Calculated properties

compound; space group; case; method; remark; result; measured
CsLaNb2O7 (cesium lanthanum niobium oxide); P4/mmm, no. 123; +2% axial strain in the [100] direction; DFT-PBE; -; "lattice parameter c 11.38 Å; mass density 5.282 g/cm^3; nearest-neighbor distance averaged over all atoms 2.129 Å; shortest O–X distance (X in the first shell) 1.785 Å; longest O bond length in the first coordination shell 2.230 Å; average lateral strain -0.449 %"; unstrained CsLaNb2O7 (P4/mmm): a = 3.908, c = 11.16 Å (296 K, diffraction)
Hf-Au compound Hf2Au; I4/mmm, no. 139; -2.25% axial strain in the [100] direction; DFT-PBEsol; -; "lattice parameter c 11.72 Å; mass density 15.52 g/cm^3; nearest-neighbor distance averaged over all atoms 2.945 Å; shortest Au–X distance (X in the first shell) 2.945 Å; longest Au bond length in the first coordination shell 3.220 Å; average lateral strain 0.766 %"; unstrained Hf2Au (C11b, I4/mmm): a = 3.231, c = 11.606 Å
Li2GeTeO6; R3; -0.5% biaxial strain in the (11-20) plane; DFT-PBE; -; "lattice parameter c 13.18 Å; mass density 5.298 g/cm^3; nearest-neighbor distance averaged over all atoms 1.923 Å; shortest Ge–X distance (X in the first shell) 1.886 Å; longest Ge bond length in the first coordination shell 1.975 Å; lattice strain perpendicular to the (11-20) planes 0.273 %"; unstrained Li2GeTeO6 (R3): a = 4.996, c = 14.335 Å (single crystal, 273 K, single-crystal X-ray diffraction)
Pt-Cd-Sn compound Pt3Cd3Sn2; Pm, no. 6; biaxially strained by -3% in the (001) plane; DFT-PBEsol; doubtful; "lattice parameter c 6.600 Å; longest Pt bond length in the first coordination shell 3.726 Å"; -
Co-Cu compound CoCu; P-6m2, no. 187; biaxially strained by +0.8% in the (10-10) plane; DFT-PBE; -; "lattice parameter c 4.298 Å; mass density 8.771 g/cm^3; nearest-neighbor distance averaged over all atoms 2.487 Å; shortest Cu–X distance (X in the first shell) 2.487 Å; longest Cu bond length in the first coordination shell 2.592 Å; lattice strain perpendicular to the (10-10) planes -0.606 %"; -
CdSnF6 (cadmium tin fluoride); R-3, no. 148; -; DFT-PBE; -; "lattice parameter c 14.76 Å; mass density 4.226 g/cm^3; nearest-neighbor distance averaged over all atoms 2.032 Å; shortest Cd–X distance (X in the first shell) 2.256 Å; longest Cd bond length in the first coordination shell 2.256 Å"; a = 5.37, c = 14.47 Å (diffraction)
Ti-Ta-Co compound TiTaCo6; P4/mmm, no. 123; -3% axial strain in the [100] direction; DFT-PBEsol; -; "lattice parameter c 7.194 Å; mass density 10.76 g/cm^3; nearest-neighbor distance averaged over all atoms 2.482 Å; shortest Ta–X distance (X in the first shell) 2.501 Å; longest Ta bond length in the first coordination shell 2.567 Å; average lateral strain 1.110 %"; -
Ta4N5 (tantalum nitride); I4/m, no. 87; biaxially strained by +1% in the (110) plane; DFT-PBEsol; -; "lattice parameter c 4.305 Å; mass density 13.09 g/cm^3; nearest-neighbor distance averaged over all atoms 2.113 Å; shortest N–X distance (X in the first shell) 2.074 Å; longest N bond length in the first coordination shell 2.218 Å; lattice strain perpendicular to the (110) planes -0.611 %"; unstrained Ta4N5 (I4/m): a = 6.835, c = 4.272 Å
Mn6ZnSnC2 (manganese zinc tin carbide); P4/mmm, no. 123; +2.4% axial strain in the [100] direction; DFT-PBEsol; -; "lattice parameter c 7.603 Å; mass density 7.913 g/cm^3; nearest-neighbor distance averaged over all atoms 2.066 Å; shortest C–X distance (X in the first shell) 1.888 Å; longest C bond length in the first coordination shell 1.954 Å; average lateral strain -0.482 %"; -
Rh2Al5; P63/mmc; +1% biaxial strain in the (10-10) plane; DFT-PBEsol; -; "lattice parameter c 7.907 Å; mass density 5.309 g/cm^3; nearest-neighbor distance averaged over all atoms 2.466 Å; shortest Al–X distance (X in the first shell) 2.439 Å; longest Al bond length in the first coordination shell 3.105 Å; lattice strain perpendicular to the (10-10) planes -0.700 %"; unstrained Rh2Al5 (hexagonal, P63/mmc): c = 7.854 Å (X-ray powder diffraction)
ordered Si0.5Ge0.5; R-3m, no. 166; +1% axial strain in the [11-20] direction; DFT-PBEsol; -; "lattice parameter c 19.23 Å; mass density 3.875 g/cm^3; nearest-neighbor distance averaged over all atoms 2.397 Å; shortest Ge–X distance (X in the first shell) 2.408 Å; longest Ge bond length in the first coordination shell 2.435 Å; average lateral strain -0.212 %"; -
ordered Ba0.5Sr0.5HfO3; P4/mmm, no. 123; biaxially strained by +2% in the (100) plane; DFT-PBEsol; -; "lattice parameter c 8.414 Å; mass density 7.775 g/cm^3; nearest-neighbor distance averaged over all atoms 2.242 Å; shortest Ba–X distance (X in the first shell) 2.934 Å; longest Ba bond length in the first coordination shell 3.008 Å; lattice strain perpendicular to the (100) planes -0.854 %"; -
Ba2ZnN2; I4/mmm; -1% biaxial strain in the (100) plane; DFT-PBEsol; -; "lattice parameter c 12.69 Å; mass density 5.678 g/cm^3; nearest-neighbor distance averaged over all atoms 2.116 Å; shortest Ba–X distance (X in the first shell) 2.565 Å; longest Ba bond length in the first coordination shell 2.917 Å; lattice strain perpendicular to the (100) planes 0.812 %"; unstrained Ba2ZnN2 (I4/mmm): a = 4.152, c = 13.055 Å (diffraction)
α-CuInSe2; -; biaxially strained by +1.6% in the (100) plane; DFT-PBEsol; -; "lattice parameter c 11.79 Å; mass density 5.734 g/cm^3; nearest-neighbor distance averaged over all atoms 2.462 Å; shortest Cu–X distance (X in the first shell) 2.408 Å; longest Cu bond length in the first coordination shell 2.409 Å; lattice strain perpendicular to the (100) planes -2.181 %"; unstrained CuInSe2 (chalcopyrite, I-42d): a = 5.785, c = 11.57 Å (298 K), density 5.77 g/cm³
ferroelectric LiTaO3; R3c, no. 161; -0.5% axial strain in the [11-20] direction; DFT-PBEsol; -; "lattice parameter c 13.80 Å; mass density 7.465 g/cm^3; nearest-neighbor distance averaged over all atoms 1.942 Å; shortest O–X distance (X in the first shell) 1.920 Å; longest O bond length in the first coordination shell 2.286 Å; average lateral strain 0.103 %"; unstrained LiTaO3 (R3c): a = 5.148, c = 13.767 Å (single crystal, single-crystal XRD), density 7450 kg/m³, or 7.45 g/cm³ (single crystal, trigonal 3m)
L10 PdZn; P4/mmm, no. 123; -2% axial strain in the [100] direction; DFT-PBEsol; -; "lattice parameter c 3.394 Å; mass density 10.45 g/cm^3; nearest-neighbor distance averaged over all atoms 2.627 Å; shortest Pd–X distance (X in the first shell) 2.627 Å; longest Pd bond length in the first coordination shell 2.864 Å; average lateral strain 0.719 %"; unstrained PdZn (P4/mmm): a = 2.899, c = 3.346 Å (diffraction)
Mg5ZnO6 (magnesium zinc oxide); P31m, no. 157; biaxially strained by +2% in the (10-10) plane; DFT-r2SCAN; -; "lattice parameter c 5.184 Å; mass density 3.257 g/cm^3; nearest-neighbor distance averaged over all atoms 1.977 Å; shortest Mg–X distance (X in the first shell) 1.972 Å; longest Mg bond length in the first coordination shell 1.997 Å; lattice strain perpendicular to the (10-10) planes -1.849 %"; -
Nb2CN; R-3m, no. 166; biaxially strained by +2% in the (10-10) plane; DFT-PBEsol; -; "lattice parameter c 15.64 Å; mass density 7.913 g/cm^3; nearest-neighbor distance averaged over all atoms 2.188 Å; shortest C–X distance (X in the first shell) 2.161 Å; longest C bond length in the first coordination shell 2.183 Å; lattice strain perpendicular to the (10-10) planes -1.347 %"; -
AlPS4; P-42c; -; PBE+D3(BJ); doubtful; lattice parameter c 8.667 Å; -
Sr-Zr-Pd-Bi compound SrZrPd2Bi2; R3m, no. 160; +1% axial strain in the [1-100] direction; DFT-PBEsol; -; "lattice parameter c 23.83 Å; mass density 8.998 g/cm^3; nearest-neighbor distance averaged over all atoms 2.757 Å; shortest Pd–X distance (X in the first shell) 2.601 Å; longest Pd bond length in the first coordination shell 3.122 Å; average lateral strain -0.328 %"; -
Hf2ZrSi3O12; P1, no. 1; -; DFT-PBEsol; doubtful; lattice parameter c 9.376 Å; -
HfZr2NbO8; P-4m2; +3% uniaxial strain along [100]; DFT-PBEsol; -; "lattice parameter c 10.19 Å; mass density 7.363 g/cm^3; nearest-neighbor distance averaged over all atoms 2.063 Å; shortest Nb–X distance (X in the first shell) 2.025 Å; longest Nb bond length in the first coordination shell 2.074 Å; average lateral strain -0.907 %"; -
KAg2PS4; I-42m, no. 121; biaxially strained by +1% in the (100) plane; DFT-PBEsol; -; "lattice parameter c 8.361 Å; mass density 3.893 g/cm^3; nearest-neighbor distance averaged over all atoms 2.310 Å; shortest Ag–X distance (X in the first shell) 2.530 Å; longest Ag bond length in the first coordination shell 2.567 Å; lattice strain perpendicular to the (100) planes -1.115 %"; unstrained KAg2PS4 (I-42m): a = 6.647, c = 8.169 Å (diffraction)
Na3NbO8 (sodium niobium oxide); I-42m, no. 121; -; DFT-PBE; doubtful; lattice parameter c 8.111 Å; -